Calculated properties

HSE gives orthorhombic Ti3Al5 (space group Fmm2, #42) an E_form of -0.22 eV/atom.
HSE gives β-trilithium antimonide (+3.6% shear strain between [110] and [001]) (remark: without LO-TO splitting) a top zone-centre optical mode of 365 cm⁻¹.
PET-MAD-S 1.6 (machine-learned potential) gives tetragonal CuAl5 (space group I4/mcm, #140) a C44 of 37.06 GPa, a Poisson's ratio (Voigt–Reuss–Hill average) of 0.317, a polycrystalline longitudinal sound velocity of 6.464 km/s, a transverse acoustic velocity vT in polycrystalline form of 3.349 km/s and a Debye temperature (elastic) of 443.4 K.
Experiment gives BeO (P63mc) a band gap of 10.6 eV. B3LYP gives BeO (space group I4/m) a calculated minimum direct band gap of 8.719 eV.
PET-OMat-S+D3(BJ) (machine-learned potential) gives monoclinic Ga2IBr3 (space group Cm, #8) a bulk elastic modulus of 10 GPa.
GGA-PBEsol predicts that BaIrAsO6 (space group P312) has an atomic volume of 14.3 Å³ per atom.
HSE06+D3(BJ) gives HfZr3S8 (space group Pm) (remark: doubtful) an electron band mass of 0.50 mₑ.
Experimentally, unstrained TiGe2 (Fddd) has a band gap of 0 eV (metallic, no gap). DFT-LDA predicts that TiSi2-type titanium digermanide (-1% uniaxial strain along [001]) has a calculated band gap Eg of 0.00 eV.
BLYP gives tetragonal CsRbCa2Bi2 (space group P4mm, #99) an electron band mass of 0.16 mₑ.
GGA-PBEsol predicts that trigonal Ti2CN (space group P-3m1, #164) has a calculated band gap Eg of 0.00 eV.
PET-OMat-S (machine-learned potential) gives tetragonal GaAl2BN4 (space group I-4, #82) (at 4 GPa) an average κL at 300 K of 62.27 W m⁻¹ K⁻¹, a phonon thermal conductivity perpendicular to the c-axis at 300 K of 66.73 W m⁻¹ K⁻¹, a lattice thermal conductivity parallel to c (300 K) of 53.33 W m⁻¹ K⁻¹ and a Tr(κL)/3 at 300 K with zero isotopic mass variance of 66.17 W m⁻¹ K⁻¹.
HISS predicts that Eu2PdCuP2 (space group P-6m2) has a calculated band gap Eg of 0.00 eV.
AM05 gives monoclinic Li2LaYTe4 (space group P2/m, #10) an atomic volume of 29.1 Å³ per atom.
GGA-PBEsol gives Al5P2As2Bi (space group R3m) (-1% biaxial strain in the (0001) plane) a lowest zone-center optical phonon frequency (negative if imaginary) of 31.53 cm⁻¹.
GGA-PBEsol predicts that tetragonal ScRhPtIn (space group I-4m2, #119) has a C13 of 145.7 GPa, a C33 of 229.5 GPa, a C44 of 90.77 GPa, a directionally averaged bare plasma frequency of 4.975 eV, an unscreened plasma energy in the basal plane of 2.601 eV and an unscreened plasma frequency along c of 7.793 eV.
r²SCAN predicts that monoclinic Pb6SSe5 (space group C2/m, #12) (+1% biaxial strain in the (100) plane, other dimensions held) has a ΔE vs. the undeformed cell of 2.068 meV atom⁻¹ and a mean in-plane stress σ∥ (positive = tensile) of 1.120 GPa.
r2SCAN+D3(BJ) gives scheelite-type scandium orthovanadate (space group I41/a, #88) (-1.5% biaxial strain in the (001) plane) a lowest zone-center optical phonon frequency (negative if imaginary) of 178.7 cm⁻¹, a direction-averaged optical dielectric constant of 5.541, a mean long-wavelength refractive index of 2.354 and an extraordinary minus ordinary refractive index of -0.160.
GGA-PBEsol gives orthorhombic Pb2Sn2Se2TeS (space group Pmm2, #25) an atomic volume of 27.9 Å³ per atom.
Stillinger-Weber (force field) predicts that monoclinic CdHgZn2Te4 (space group Cm, #8) (+1% uniaxial strain along [100]) has a ΔE vs. the undeformed cell of 0.545 meV atom⁻¹ and a uniaxial tensile stress (negative in compression) of 0.572 GPa.
HSE gives cubic Cu3In (space group Pm-3m, #221) (on the lattice of Ag3In) a lowest zone-center optical phonon frequency (negative if imaginary) of -25.53 cm⁻¹.
HSE predicts that Ba5Bi2OS (space group P4/mmm) has an atomic volume of 37.3 Å³ per atom.
Measurements on Ag2CO3 (P21/m) at ambient pressure find a volume of 12.57 Å³/atom (diffraction). GGA-PBEsol predicts that monoclinic disilver carbonate (at 5 GPa) has an atomic volume of 11.4 Å³ per atom.
HSE gives trigonal Cd3Sb2 (space group P-3m1, #164) a density of electronic states g(E) within roughly 0.2 eV on either side of the Fermi level of 0.238 states/eV per atom.
r²SCAN predicts that RbKO2 (space group C2/c) (+2.25% uniaxial strain along [001], other dimensions held) has a calculated minimum direct band gap of 2.693 eV.